formula  symmetry  system  method  remark  result  expt.
SbNS<sub>2</sub>F<sub>6</sub>  C2/m, monoclinic  at 3 GPa  r2SCAN+D3(BJ)  doubtful  c 5.148 Å  SbNS2F6 (C2/m): a = 9.74, b = 6.644, c = 5.334 Å (single crystal, 183.2 K, single-crystal X-ray diffraction, on the paper's own axes)
HgCdBe<sub>2</sub>Se<sub>4</sub>  I-4, tetragonal  -  r2SCAN0  -  calculated smallest valence-to-conduction band gap at the same k-point 3.173 eV  -
AgAuAl2Se4  I-4  -  PBEsol  -  formation energy -0.5 eV per atom  -
AlNbO<sub>4</sub> (aluminium niobate)  Pnc2, orthorhombic  -  Hartree-Fock  without LO-TO splitting  ω<sub>max</sub>(Γ) 953 cm-1  -
RhLiCu4  F-43m  -  r²SCAN  -  atomic volume 12 Å^3/atom  -
K2MgGeTe4  I-42m  -  vdW-DF2  -  formation energy -0.8 eV per atom  -
KMnTe2  I-4m2  -  r²SCAN  doubtful: it relaxed to a cell whose proportions differ from the given one's by over 8%  magnetization M 1.0 μB per atom  -
ZrSc<sub>2</sub>Ba<sub>3</sub>O<sub>9</sub>  P-3m1, trigonal  +1.5% biaxial strain in the (11-20) plane  r²SCAN  -  lowest zone-centre optic mode frequency (negative when imaginary) 79.46 cm-1  -